Simulation summary

When PdLa2O4 (I4/mmm) at ambient pressure is measured, the volume is 14.82 Å³/atom (diffraction).
Q: What does DFT-r2SCAN give for T′-PdLa2O4 (#139) (at 6 GPa)?
A: The volume is 14.2 Å³/atom.